According to GGA-PBEsol, cubic CoInSn (F4̄3m, No. 216) has a c44 of 41.87 GPa, a ν (Hill average) of 0.312, a polycrystalline longitudinal sound velocity of 4.432 km s⁻¹, a polycrystalline shear wave velocity of 2.318 km s⁻¹ and a θ_D from elastic constants of 289.8 K.
At the PET-MAD-S 1.6 (machine-learned potential) level, tetragonal Ti₈Pb (I4/mmm, No. 139) shows a c44 of 74.16 GPa, a ν (Hill average) of 0.301, a polycrystalline longitudinal sound velocity of 5.092 km s⁻¹, a polycrystalline shear wave velocity of 2.717 km s⁻¹ and a θ_D from elastic constants of 344.3 K.
According to GGA-PBEsol, trigonal InGa₂B₃As₆ (P3m1, No. 156) has a c44 of 35.67 GPa, a ν (Hill average) of 0.283, a H_V (empirical estimate) of 6.614 GPa, a polycrystalline longitudinal sound velocity of 5.159 km s⁻¹, a polycrystalline shear wave velocity of 2.836 km s⁻¹ and a θ_D from elastic constants of 354.6 K.
According to PET-OMat-S (machine-learned potential), CrPt5As (P4/mmm) has a c44 of 61.79 GPa, a ν (Hill average) of 0.344, a polycrystalline longitudinal sound velocity of 3.999 km s⁻¹, a polycrystalline shear wave velocity of 1.948 km s⁻¹ and a θ_D from elastic constants of 258.3 K.
At the SevenNet-l3i5 (machine-learned potential) level, trigonal CsKNaP (P3̄m1, No. 164) shows a c44 of 9.91 GPa, a ν (Hill average) of 0.257, a polycrystalline longitudinal sound velocity of 3.360 km s⁻¹, a polycrystalline shear wave velocity of 1.923 km s⁻¹ and a θ_D from elastic constants of 194.5 K.
At the PET-OMat-S (machine-learned potential) level, tetragonal Sr₂Ag₂CoO₂Se₂ (I4/mmm, No. 139) shows a c44 of 30.73 GPa, a ν (Hill average) of 0.288, a polycrystalline longitudinal sound velocity of 4.177 km s⁻¹, a polycrystalline shear wave velocity of 2.278 km s⁻¹ and a θ_D from elastic constants of 284.5 K.
According to SevenNet-l3i5 (machine-learned potential), tetragonal BaSr₄Ca₄ (I4/mmm, No. 139) has a c44 of 9.77 GPa, a ν (Hill average) of 0.321, a polycrystalline longitudinal sound velocity of 2.955 km s⁻¹, a polycrystalline shear wave velocity of 1.518 km s⁻¹ and a θ_D from elastic constants of 137.6 K.
According to PET-OMat-S (machine-learned potential), rhombohedral MnFe₃Ga₄ (R3, No. 146) has a c44 of 37.68 GPa, a ν (Hill average) of 0.365, a polycrystalline longitudinal sound velocity of 4.538 km s⁻¹, a polycrystalline shear wave velocity of 2.093 km s⁻¹ and a θ_D from elastic constants of 294.8 K.
At the MACE-MPA-0 (machine-learned potential) level, tetragonal HfNi₄Zn₂Ge (P4/mmm, No. 123) (remark: doubtful: it relaxed to a cell whose proportions differ from the given one's by over 8%) shows a c44 of 72.08 GPa, a ν (Hill average) of 0.357, a polycrystalline longitudinal sound velocity of 4.622 km s⁻¹, a polycrystalline shear wave velocity of 2.178 km s⁻¹ and a θ_D from elastic constants of 309.4 K.
Experiment gives NbSi2 (P6422) a C44 of 145.3 GPa (single crystal, resonant ultrasound spectroscopy), a Poisson's ratio of 0.18 (295 K, resonant ultrasound) and a Debye temperature of 579 K (calorimetric, low-temperature specific heat). According to PET-OMat-S (machine-learned potential), C40 niobium disilicide (P6₄22, No. 181) has a c44 of 117.1 GPa, a ν (Hill average) of 0.210, a polycrystalline longitudinal sound velocity of 7.751 km s⁻¹, a polycrystalline shear wave velocity of 4.694 km s⁻¹ and a θ_D from elastic constants of 629.1 K.
At the PET-MAD-S 1.6+D3(BJ) (machine-learned potential) level, KNaBeGeF6 (R3) shows a c44 of 13.79 GPa, a ν (Hill average) of 0.332, a polycrystalline longitudinal sound velocity of 3.618 km s⁻¹, a polycrystalline shear wave velocity of 1.814 km s⁻¹ and a θ_D from elastic constants of 241.6 K.
In the lab, Fe3B (amorphous) shows a Poisson's ratio of 0.32 (293 K). At the PET-OMat-S (machine-learned potential) level, Fe3B (I-42m) shows a c44 of 105.5 GPa, a ν (Hill average) of 0.249, a polycrystalline longitudinal sound velocity of 6.177 km s⁻¹, a polycrystalline shear wave velocity of 3.571 km s⁻¹ and a θ_D from elastic constants of 555.4 K.